First-principles data

formula; space group; system; observed; method; remark; result
InCuOTe; Pmm2; -; -; RPBE+D3; -; "density of states within about 0.2 eV of the Fermi energy 0.309 states/eV per atom; average Fermi velocity 4.008 10⁵ m/s"
TaNbCN; P4/mmm; -; -; PBEsol; -; V/N 11 Å³/atom
InGaN2; P3m1; uniaxial [0001] strain of +1%; -; PET-OMAD-S (machine-learned potential); -; "E_strained − E_unstrained 1.067 meV/atom; uniaxial tensile stress (negative in compression) 2.566 GPa"
CsCa4AsO3; P-6m2; -; -; MACE-MPA-0 (machine-learned potential); without LO-TO splitting; highest-frequency Γ mode without LO–TO splitting 480 cm^-1
AgAu4Pd; P-6m2; -; -; PBEsol; -; "ρ 16.33 g/cc; ⟨d_NN⟩ 2.692 Å; a-axis lattice constant 4.615 Å; length of lattice vector c 5.527 Å; avg. NN distance at the Pd site (11 neighbors) 2.864 Å"
Mn2CoNi; Pmmm; -; -; PBE; -; total magnetic moment per atom 0.0 μ_B/atom
LiMn2Se4; Fd-3m; -; -; SevenNet-0 (machine-learned potential); -; "longitudinal wave velocity of the polycrystalline aggregate 3.150 km s⁻¹; aggregate shear-wave velocity V_S 1.536 km s⁻¹; Debye temperature (elastic) 184.8 K"
Fe6Co; C2/m; +1.6% biaxial strain in the (001) plane; -; PET-OMat-S (machine-learned potential); -; V/N 12 Å³/atom
CaPbZr2O6; I-42m; -; -; revTPSS; doubtful; conduction-band effective mass 0.49 m₀
ScGe2SbTe5; P3m1; (10-10) plane strained biaxially by +1%; -; rev-vdW-DF2; -; calculated lowest direct band-gap energy E_dir 0.440 eV
GeSi7C8; P3m1; uniaxial [0001] strain of +1.5%; -; PET-OMAD-S (machine-learned potential); -; "E_strained − E_unstrained 3.637 meV/atom; uniaxial tensile stress (negative in compression) 7.293 GPa"
Ga3N2As; P3m1; -1% biaxial strain in the (0001) plane; -; r2SCAN; -; "density of states within about 0.2 eV of the Fermi energy 0.096 states/eV per atom; E_strained − E_unstrained 2.568 meV/atom; mean in-plane stress (negative in compression) -2.721 GPa"
Cu2In2SnSb; P-4m2; -; -; MACE-MPA-0 (machine-learned potential); -; C44 10.17 GPa
AsF5; I4/m; (001) plane strained biaxially by +1.6%; -; PBE+D3(BJ); doubtful; a-axis lattice constant 6.639 Å
Fe2Pt3Pd3; Cmmm; under an applied pressure of 20 GPa; -; PBE; -; "a-axis lattice constant 7.610 Å; b-axis lattice constant 7.578 Å; length of lattice vector c 3.787 Å; ρ 15.45 g/cc; ⟨d_NN⟩ 2.676 Å; avg. NN distance at the Pd site (12 neighbors) 2.682 Å"
RbAu; Pm-3m; -; -; PBE; -; "Hill-averaged Poisson ratio 0.207; longitudinal wave velocity of the polycrystalline aggregate 1.759 km s⁻¹; aggregate shear-wave velocity V_S 1.069 km s⁻¹; Debye temperature (elastic) 106.6 K"
beta-CuCl; -; -; -; PET-OMat-S (machine-learned potential); -; C44 10.06 GPa
BaSrNbTiO6; Pmmm; -; -; LDA; -; density of states within about 0.2 eV of the Fermi energy 0.217 states/eV per atom
normal spinel MgAl2O4; -; -; -; LDA; -; direction-averaged hole mass m_h (harmonic mean) 2.442 m₀
beta-tridymite SiO2; -; -; -; PBEsol; -; wavenumber of the lowest-lying optical phonon at the Brillouin zone centre (negative if imaginary) -80.56 cm^-1
Nb3Sb; Pm-3n; (111) plane strained biaxially by -2%; unstrained Nb3Sb (A15, Pm-3n): band gap = 0 eV (a metal, no gap); r2SCAN; -; calculated band gap 0.0 eV
HfMoS4; P-6m2; -; -; LDA; without LO-TO splitting; highest-frequency Γ mode without LO–TO splitting 432 cm^-1
Na4MgAu; I422; (110) plane strained biaxially by -1.5%; -; PBE; -; calculated band gap 0.0 eV
Sn2GeSi; Pm; uniaxial [001] strain of -3%; -; PBEsol; -; "E_strained − E_unstrained 8.539 meV/atom; uniaxial tensile stress (negative in compression) -3.215 GPa"
beta-Sb2Te3; C2/m; -; Sb2Te3 (R-3m): formation enthalpy = -59.05 kJ/mol (powder, 298 K, EMF with glycerol electrolyte); PBE+D3(BJ); -; ΔH_f -0.1 eV per atom
Ca2ZrGeO6; Amm2; -; -; PBEsol; -; direction-averaged hole mass m_h (harmonic mean) 1.673 m₀
SnReSe4; P-3m1; -; -; PBE+D3(BJ); -; density of states within about 0.4 eV of the Fermi energy 0.500 states/eV per atom
Ba2BiSbS6; C2/m; uniaxial [100] strain of +1.5%; -; PBE; -; calculated band gap 0.0 eV
PbSi4; R3m; -; -; PBEsol; -; density of states within about 0.2 eV of the Fermi energy 0.148 states/eV per atom
InAl2As3; P3m1; uniaxial [0001] strain of +2.4%; -; r2SCAN; -; "E_strained − E_unstrained 5.395 meV/atom; uniaxial tensile stress (negative in compression) 2.923 GPa"
AlInO3; R3c; (0001) biaxial strain, ε_∥ = +1.6%, ε_⊥ = 0; -; HSE06@PBE; -; calculated lowest direct band-gap energy E_dir 3.828 eV
CuCo7; P4/mmm; -1% biaxial strain in the (001) plane; -; PBEsol; -; total magnetic moment per atom 1.4 μ_B/atom